Simulation summary

[r2SCAN+rVV10] PtSn2S3Se3 (space group Cm), +2.4% biaxial strain in the (001) plane, other dimensions held: energy relative to the unstrained structure = 14.14 meV per atom, mean in-plane stress (negative in compression) = 3.872 GPa
[PET-MAD-S 1.6 (machine-learned potential)] TaLiS3 (space group R3c): atomic volume = 19 Å³/atom
[DFT-PBE] B2 PtTi (space group Pm-3m): density of states within about 0.2 eV of the Fermi energy = 1.470 states/eV per atom, mean Fermi velocity ⟨v_F⟩ = 3.779 10⁵ m/s, elastic tensor component C11 = 153.2 GPa, elastic tensor component C12 = 199.9 GPa, elastic tensor component C44 = 49.87 GPa
[DFT-PBEsol] ZnCd2MgO4 (space group Pm), -1.6% biaxial strain in the (100) plane: atomic volume = 14 Å³/atom
[MS2] PbSnGe2 (space group P-4m2): density of states within about 0.2 eV of the Fermi energy = 0.088 states/eV per atom
[DFT-PBEsol] HfTlAlBi2 (space group P-4m2): E_f = 0.2 eV/atom
[SevenNet-0 (machine-learned potential)] Zn2In2O5 (space group P63/mmc): Hill-averaged shear modulus G_H = 40.64 GPa, Hill-averaged Young's modulus = 110.9 GPa, elastic tensor component C11 = 210.8 GPa, elastic tensor component C12 = 144.9 GPa, elastic tensor component C13 = 84.17 GPa, elastic tensor component C33 = 195.6 GPa
[DFT-PBE] cubic perovskite lead zirconate (remark: doubtful): reciprocal of the direction-averaged inverse hole effective mass = 1.641 mₑ
[DFT-PBEsol] BiHgCs2F6 (space group Fm-3m): electronic density of states at the Fermi level N(E_F) = 0.345 states/eV per atom
[rigid-ion Morse (force field)] AlScMgO4 (space group R3m) (remark: without LO-TO splitting): ω_max(Γ) = 796 cm^-1 [expt.: AlScMgO4 (alloy, R-3m): highest zone-centre phonon = 840 cm⁻¹ (polarised Raman scattering)]
[DFT-PBE] PdBe5 (space group F-43m), +1% biaxial strain in the (110) plane, other dimensions held: density of states within about 0.2 eV of the Fermi energy = 0.156 states/eV per atom, energy relative to the unstrained structure = 2.065 meV per atom, mean in-plane stress (negative in compression) = 3.614 GPa
[DFT-PBE] SnGe3Si2N8 (space group Pm): shortest Sn–neighbor distance in the first coordination shell = 1.970 Å, maximum first-shell bond length around tin = 2.029 Å
[PET-MAD-S 1.6 (machine-learned potential)] Ti3PtS8 (space group R-3m): bulk modulus B = 50 GPa
[HSE06@PBE] MgKAs (space group P4/nmm), +1.5% biaxial strain in the (100) plane: computed minimum direct energy gap = 1.642 eV
[hybrid DFT (HSE06)] GaAl2LuO6 (space group R3): computed minimum direct energy gap = 6.215 eV
[GFN1-xTB (tight binding)] w-boron nitride, +2% biaxial strain in the (10-10) plane: computed minimum direct energy gap = 8.813 eV [expt.: BN (hexagonal layered, P63/mmc): smallest direct gap = 6.36 eV (film, 300 K, photocurrent excitation spectroscopy)]